Simulation summary

formula	symmetry	functional	bulk modulus [GPa]	observed
Sc₂Cr₂CSi₂	C2/m, #12	r2SCAN	156	-
Pb₂Sn₂SeTe₃	R3̄m, #166	r2SCAN	45	-
VCu₂	P6/mmm, #191	PBEsol	188	-
Al₄GaN₃As₂	P1, #1	PET-OMat-S+D3(BJ) (machine-learned potential)	123	-
Ti₃VAl₂C₂	P3̄m1, #164	PET-MAD-S 1.6 (machine-learned potential)	137	-
beryllium sulphide	P3̄m1, #164	rev-vdW-DF2	43	BeS (F-43m): bulk modulus = 105 GPa
La₃CrO	Pm3̄m, #221	PBEsol	65	-
SrLaTeSe	R3m, #160	PET-OMat-S (machine-learned potential)	47	-